Simulation summary

Task: estimate the MACE-MPA-0 (machine-learned potential) result for rhombohedral Ga4Al3NSb6 (R3m, No. 160).
Answer: cell volume per atom 27.1 A^3/atom

Task: estimate the BEEF-vdW result for VNi2Si (P21/m).
Answer: calculated electronic band gap 0.00 eV

Q: What does PBEsol give for orthorhombic KCr2F7 (Cmmm, No. 65) (in the KTi2F7 lattice)?
A: The calculated electronic band gap is 0.00 eV.

Q: What does MACE-MPA-0 (machine-learned potential) give for cubic TiGa7 (Fm-3m, No. 225) (-1% (001) biaxial strain)?
A: The ΔE vs. the undeformed cell is 1.109 meV/atom and the average of the two in-plane principal stresses (tension taken as positive) is -1.060 GPa.

Experimentally, unstrained WSi2 (I4/mmm) has a volume of 13.48 Å³/atom (diffraction).
Q: What does LDA give for hexagonal WSi2 (P6222) (-1% uniaxial strain along [0001])?
A: The cell volume per atom is 13.0 A^3/atom.

Task: estimate the rev-vdW-DF2 result for monoclinic C2As2F12N2Te4 (P21/c, No. 14) (under 8 GPa).
Answer: calculated electronic band gap 1.16 eV

Q: What does PBEsol give for cubic ScHfIrCo (F-43m, No. 216) ((110)-plane biaxial strain: +2%, cell clamped out of plane)?
A: The DOS within ~0.2 eV of EF is 0.577 states/eV per atom, the avg. Fermi velocity vF is 3.655 10⁵ m/s, the spin polarisation of the electronic states near the Fermi level is 14.63 %, the maximum atom-resolved spin moment is 1.006 μB, the MAE per atom (> 0 for easy axis) is 0.013 meV/atom and the magnetocrystalline anisotropy energy density (positive for an easy axis) is 0.123 MJ/m³.

Task: estimate the r²SCAN result for rhombohedral V2Hf2C3 (R3m, No. 160).
Answer: cell volume per atom 11.9 A^3/atom

Task: estimate the RPA@r2SCAN result for NbNi2Si2 (I4/mmm).
Answer: formation enthalpy -0.50 eV atom⁻¹

Task: estimate the HSE06+D3 result for orthorhombic CS2 (Pbcn, No. 60) (under 1 GPa).
Answer: cell volume per atom 25.4 A^3/atom

Task: estimate the r²SCAN result for Nb6MoRu (I4/mmm) (+3.6% shear strain between [110] and [001]).
Answer: DOS within ~0.2 eV of EF 0.628 states/eV per atom, ΔE vs. the undeformed cell 4.408 meV/atom and shear component of the stress tensor 2.507 GPa

Q: What does r²SCAN give for tetragonal K2MnCl4Br2 (I4/mmm, No. 139)?
A: The me* is 0.65 m0.

Q: What does mTASK give for orthorhombic ordered Cd0.5Hg0.5S (Pna21, No. 33)?
A: The harmonic mean of the directional hole effective masses is 0.383 m0.

Q: What does HSE06 give for BaMoBiO6 (P312)?
A: The DOS within ~0.2 eV of EF is 0.169 states/eV per atom.

Task: estimate the LDA result for orthorhombic NaO2Cl (Cmcm, No. 63).
Answer: calculated electronic band gap 1.80 eV

Q: What does PBEsol+SOC give for rhombohedral Y2MnZrS6 (R3, No. 146) (↑↑ spin arrangement)?
A: The net magnetic moment μ is 0.50 Bohr magnetons per atom.